Calculated properties

HSE06 gives LaAlH6 (space group R-3m) a calculated smallest direct gap of 4.134 eV. r²SCAN+D4 gives rhombohedral BiAlO3 (-2.25% biaxial strain in the (0001) plane, other dimensions held) a mean electron effective mass of 0.35 m_e. PBE gives AgPd2Sn (space group F-43m) a formation energy of -0.26 eV/atom. PBE predicts that YInN2 (space group P4/nmm) (+1.5% biaxial strain in the (001) plane) has a lattice constant a of 3.495 Å, a lattice constant c of 9.312 Å, a density of 6.765 g/cm³, a mean distance to the nearest neighbour of 2.279 Å, a shortest distance from N to its first shell of neighbours of 2.219 Å and a longest distance from N to its first shell of neighbours of 2.472 Å. PBE gives NbMoN2 (space group P-3m1) a density of states within about 0.2 eV of the Fermi level of 0.413 states/eV per atom and a mean Fermi velocity of 5.835 10⁵ m/s. PBEsol predicts that Sc3AlN4 (space group P2/c) has an energy relative to the I4/mmm order of -22.25 meV/atom. PBEsol gives MnAsO3 (space group R3m) a density of 4.728 g/cm³, a mean distance to the nearest neighbour of 1.874 Å, a lattice constant a of 5.469 Å, a lattice constant c of 7.235 Å and a mean distance from the Mn site to its 6 nearest neighbours of 2.008 Å. MACE-MPA-0 (machine-learned potential) predicts that MgHgAs2O7 (space group C2) (remark: doubtful: it relaxed to a cell whose proportions differ from the given one's by over 8%; without LO-TO splitting) has a highest zone-center phonon frequency of 846 cm-1. PBEsol gives ZnHfO3 (space group R3c) (+4.5% shear strain between [11-20] and [0001]) an energy relative to the unstrained cell of 5.792 meV/atom and a shear stress of 3.616 GPa. r2SCAN predicts that VTiSi (space group F-43m) has a density of states within about 0.2 eV of the Fermi level of 0.860 states/eV per atom, a mean Fermi velocity of 3.213 10⁵ m/s, a spin polarisation near the Fermi level of 4.82 % and a largest spin moment on one atom of 2.657 μB. PBEsol predicts that Ti3VSi4 (space group Pmmm) (+1.2% uniaxial strain along [100]) (remark: doubtful) has an energy relative to the unstrained cell of 0.994 meV/atom. PBE predicts that CePtSi2 (space group Cmcm) (-1% biaxial strain in the (100) plane) has a longest distance from Si to its first shell of neighbours of 2.438 Å and a strain normal to the (100) plane of 0.938 %. PBEsol gives ordered Hf0.8Ti0.2O2 (space group C2/m) a mean distance from the Ti site to its 8 nearest neighbours of 2.111 Å. PBE predicts that Sr2ZrTiO6 (space group P4/mmm) has a formation energy of -3.19 eV/atom. PBE gives TiCuAl2 (space group Imm2) a net magnetic moment of 0.05 μB/atom. PBE predicts that Fe5Pt3 (space group Im-3m) (on the lattice of Fe5Ni3) has a net magnetic moment of 1.86 μB/atom. SevenNet-l3i5 (machine-learned potential) predicts that Ta4VN5 (space group I4/m) has an elastic constant C44 of 53.30 GPa, a Poisson's ratio (Hill average) of 0.400, a longitudinal speed of sound in a polycrystal of 5.637 km/s, a transverse speed of sound in a polycrystal of 2.301 km/s and an elastic Debye temperature of 353.7 K. LDA predicts that TaZrN2 (space group P3m1) (at 6 GPa) has a volume of 13.3 Å³/atom. LDA predicts that Ge2ZnO3 (space group C2/m) has a volume of 13.2 Å³/atom. r²SCAN+D3(BJ) predicts that Al3B5N8 (space group P3m1) (at 1 GPa) has a change in volume of -2.362 %. PET-OMat-S (machine-learned potential) predicts that Ba2LaCu3O7 (space group Pmmm) (+3% biaxial strain in the (001) plane) has a volume of 14.7 Å³/atom. PBE gives In2GeSiO7 (space group Cm) (-1.2% biaxial strain in the (010) plane) a longest distance from O to its first shell of neighbours of 1.772 Å and a strain normal to the (010) plane of 1.361 %. PBE predicts that PbGeO3 (space group Cm) (+1% uniaxial strain along [100]) (remark: doubtful: it relaxed to a cell whose proportions differ from the given one's by over 8%) has an energy relative to the unstrained cell of 0.115 meV/atom and a uniaxial stress, positive in tension of 0.209 GPa. PET-OMAD-S+D3(BJ) (machine-learned potential) predicts that LiCuS2 (space group Pnnm) has a volume of 14.5 Å³/atom. PET-OMat-S (machine-learned potential) gives triphylite (LiFePO4) (remark: not the ground state) a volume of 10.8 Å³/atom. In experiments on it, the volume is 10.40 Å³/atom (293 K, diffraction). PBE gives Tl3PBr6 (space group Fm-3m) a density of 5.182 g/cm³, a mean distance to the nearest neighbour of 2.912 Å, a lattice constant a of 11.29 Å and a mean distance from the Tl site to its first shell of neighbours of 3.813 Å. LDA gives B2 NaI a mean electronic relative permittivity of 3.984, a long-wavelength refractive index (mean over directions) of 1.996 and a birefringence (extraordinary less ordinary index) of 0.000. As measured, NaI (Fm-3m) has an electronic permittivity of 3.01 (293 K) and a refractive index of 1.7745 (at 589 nm, 298 K). PBEsol gives Lu2AsPO8 (space group I-4m2) a bulk modulus of 157 GPa. r²SCAN+rVV10 predicts that ordered MoSe0.75Te1.25 (space group P3m1) has a calculated smallest direct gap of 0.858 eV. rev-vdW-DF2 gives PbSnCSe (space group R3m) a formation energy of 0.55 eV/atom. SCAN predicts that Ga2Al3As3Sb2 (space group R3m) (remark: doubtful: it includes the strain energy of another functional's geometry) has a formation energy of -0.35 eV/atom. PBE gives KBiZr2O6 (space group Amm2) (remark: doubtful: it includes the strain energy of another functional's geometry) a formation energy of -2.58 eV/atom.